Simulation summary

When γ-Mg2SiO4 (+0.8% biaxial strain in the (001) plane) is calculated with rigid-ion Morse (force field), the volume per atom is 9.8 Å³ per atom. Experimentally, unstrained Mg2SiO4 (Fd-3m) has a volume of 9.36 Å³/atom (diffraction).